Computed values

Formula & Symmetry & Method & Result & expt. \\
\hline
cubic NaMgCoH₆ (sodium magnesium cobalt hydride) & F4̄3m & DFT-PBE & net moment 0.0 μB/atom & - \\
double perovskite Cs₂BiCuCl₆ & - & HSEsol & theoretical band gap 2.1 eV & - \\
Zr5TiO2 & Pmm2 & DFT-r2SCAN & net moment 0.0 μB/atom & - \\
orthorhombic Th₃NiSi (thorium nickel silicide) & Pmc2₁ & DFT-r2SCAN & net moment 0.0 μB/atom & - \\
tetragonal Gd₂ScCu intermetallic & I4/mmm & DFT-PBE & energy of formation 0.1 eV/atom & - \\
orthorhombic VPtP (vanadium platinum phosphide) & Pnma & DFT-PBE & volume 14 Å³/atom & - \\
orthorhombic SbSBr & Pnma & DFT-HSE06 & theoretical band gap 2.4 eV & band gap 2.2 eV \\
Rb3Cu8S6 & C2/m & DFT-PBE & volume 20 Å³/atom & volume 19.62 Å³/atom (diffraction) \\
monoclinic RbTcF₄ (rubidium technetium fluoride) & C2/c & r2SCAN+rVV10 & volume 17 Å³/atom & - \\
tetragonal ZrGeTe & I4/mmm & DFT-r2SCAN & net moment 0.0 μB/atom & - \\
rhombohedral La₃Rh₂ intermetallic & R3̄ & DFT-r2SCAN & density 7.81 g/cm³; energy above competing phases 19 meV/atom; cohesive energy 5.22 eV/atom; states at Fermi level 0.74 per eV per atom & - \\
Ni3Bi2S2 & Pmmn & DFT-r2SCAN & volume 18 Å³/atom & Ni3Bi2S2 (C2/m): volume 18.28 Å³/atom (diffraction) \\